DFT results

crystal, symmetry, case, measured, method, remark, computed band gap [eV]
Co₃Ge, "Pm-3m, cubic", -, -, r²SCAN+SOC, -, 0.0
Al₃As₄Ga₂InSb₂, "Cm, monoclinic", "+3% uniaxial strain along [100], other dimensions held", -, HISS, -, 1.0
Cs3SO4H, P-43m, on the lattice of Cs3SO4F, -, DD-RSH-CAM, -, 5.7
Mo5As2P3, P-6m2, on the lattice of Ta5As2P3, -, HSE06 hybrid DFT, -, 0.0
ordered MgLaCuSi₁.₅Ge₀.₅, "C2, monoclinic", -, -, GGA-PBEsol, -, 0.0
NbP2, Immm, -, -, MS0, -, 0.0
ordered SrRu₂Si₁.₅Ge₀.₅, "Amm2, orthorhombic", at 2.5 GPa, -, HSE06 hybrid DFT, -, 0.0
ordered Al₀.₆Ga₀.₄As, "Imm2, orthorhombic", -, -, r2SCAN meta-GGA, -, 1.8
CuIrS2, P21/m, -, -, r²SCANh, doubtful, 1.8
Cu₃S₂, "R32, rhombohedral", on the lattice of Pd3S2, -, HISS, -, 0.0
Pd₂Ta₃, "I4/mmm, tetragonal", -, -, WC, -, 0.0
ordered Cd₀.₂₅Zn₀.₇₅Se, "R3m, rhombohedral", -1.2% biaxial strain in the (11-20) plane, "Cd0.25Zn0.75Se (alloy, F-43m): band gap 2.46 eV (film, 15 K, photoluminescence)", DD-RSH-CAM, -, 2.2
NbWAu8, Cmmm, -, -, HSE03, -, 0.0
Co₄CuNb, "F-43m, cubic", -, -, GGA-PBEsol, -, 0.0
RhPt4Al5, P4/mmm, -, -, r2SCAN meta-GGA, -, 0.0
Cd₂H₈PdPt, "C2/m, monoclinic", -, -, HSE06 hybrid DFT, -, 0.0
InGa4Sb3As2, R3m, -, -, r2SCAN meta-GGA, -, 0.0
Mo2RuRh3Si2, I4mm, -0.8% uniaxial strain along [110], -, GGA-PBEsol, -, 0.0
ordered GeS₀.₂₅Se₀.₇₅, "R-3m, rhombohedral", -, "GeS0.25Se0.75 (alloy, Pnma): band gap 1.27 eV (nanostructure, diffuse reflectance)", mTASK, doubtful: the gap is so narrow that the bands may be crossed or inverted, 0.1
AuCuMgZn, "F-43m, cubic", -, -, HSE06 hybrid DFT, -, 0.0
BaGaAl, P4/nmm, -, -, PBEsol+D3(BJ), -, 0.0
ordered Ga₀.₇₅Al₀.₂₅N, "P-43m, cubic", +1.6% biaxial strain in the (001) plane, "Ga0.75Al0.25N (alloy): optical gap 4.2 eV (film, nanostructure, 10 K, approximate absorption edge, waveguide layer in GaN quantum dot heterostructure, photoluminescence excitation)", HSE06 hybrid DFT, -, 3.4
chalcostibite CuSbS2, Pnma, -2.4% uniaxial strain along [010], unstrained CuSbS2 (Pnma): band gap 1.5 eV (approximate), HSE06 hybrid DFT, -, 1.8
In₂Pd, "I4/mcm, tetragonal", -0.8% biaxial strain in the (100) plane, -, r²SCAN+rVV10+SOC, -, 0.0